{"compound": "Be12Ti", "space_group": "I4/mmm, #139", "method": "vdW-DF2", "B0 [GPa]": 129, "expt.": "bulk modulus = 117 GPa"}
{"compound": "MoCeO4Cl", "space_group": "Pc, #7", "system": "lattice parameters and atomic positions from r2SCAN+U", "method": "r2SCANh", "theoretical VBM–CBM gap [eV]": 1.93}
{"compound": "CoS2", "space_group": "Pa-3, #205", "method": "revPBE+D3", "ΔHf [eV atom⁻¹]": -0.56, "expt.": "formation enthalpy = -153 kJ/mol"}
{"compound": "YbTe", "space_group": "Fm-3m, #225", "method": "MS2", "remark": "the same as its TO mode, since it is a metal in this method", "LO(Γ) frequency [1/cm]": 128, "expt.": "zone-centre LO phonon = 145 cm⁻¹ (IR)"}
{"compound": "Zn3As2", "space_group": "P4_2/nmc, #137", "method": "r2SCAN-L", "a-axis length [Å]": 8.359, "cell length c [Å]": 11.783, "expt.": "a = 8.32, c = 11.76 Å (Zn3P2 type)"}
{"compound": "spinel Fe2MnO4", "space_group": "Fd-3m, #227", "method": "r2SCAN+U, at 300 K with vibrations", "average volume per atom [Å³ per atom]": 11.2, "expt.": "volume = 10.96 Å³/atom (diffraction)"}
{"compound": "CdI2-type FeI2", "method": "GGA-PBE", "remark": "in its own antiferromagnetic order", "net spin moment [μB per atom]": 0.00}
{"compound": "KSb5S8", "space_group": "Pc, #7", "method": "r2SCAN-L", "theoretical minimum direct band gap [eV]": 1.80, "expt.": "optical gap = 1.82 eV (crystalline)"}
{"compound": "rock salt SrSe", "method": "revPBE", "B0 [GPa]": 38, "expt.": "bulk modulus = 45 GPa (powder, high-pressure X-ray diffraction)"}
{"compound": "baddeleyite (ZrO2)", "method": "GGA-PBEsol", "second-order elastic constant C33 [GPa]": 246, "second-order elastic constant C44 [GPa]": 85.8, "second-order elastic constant C66 [GPa]": 130}
{"compound": "monoclinic B2S3", "space_group": "P21/c", "method": "PBE0", "theoretical minimum direct band gap [eV]": 4.24}
{"compound": "NaCl-type NdN", "method": "SCAN", "average volume per atom [Å³ per atom]": 17.0, "expt.": "volume = 16.90 Å³/atom (diffraction)"}
{"compound": "AlB2-type NbB2", "method": "PBE0", "a-axis length [Å]": 3.098, "cell length c [Å]": 3.284, "expt.": "a = 3.1, c = 3.264 Å (C32, Nb-rich)"}
{"compound": "Ruddlesden-Popper TiSr2O4", "space_group": "I4/mmm, #139", "method": "BLYP", "remark": "without LO-TO splitting", "highest optical phonon frequency at Γ [1/cm]": 524, "expt.": "highest zone-centre phonon = 578 cm⁻¹ (powder, Raman)"}
{"compound": "L12 ScAl3", "space_group": "Pm-3m", "system": "on the r2SCAN structure", "method": "RPA", "ΔHf [eV atom⁻¹]": -0.47, "expt.": "formation enthalpy = -174 kJ/mol (L12 ordered cubic, 300 K)"}
{"compound": "filled skutterudite Fe4CeP12", "space_group": "Im-3, #204", "method": "OFR2", "modulus of elasticity in shear (isotropic) [GPa]": 139, "Young's modulus of a randomly oriented polycrystal [GPa]": 327, "isotropic Poisson ratio ν": 0.173, "second-order elastic constant C11 [GPa]": 367, "second-order elastic constant C12 [GPa]": 66.2, "second-order elastic constant C13 [GPa]": 66.2}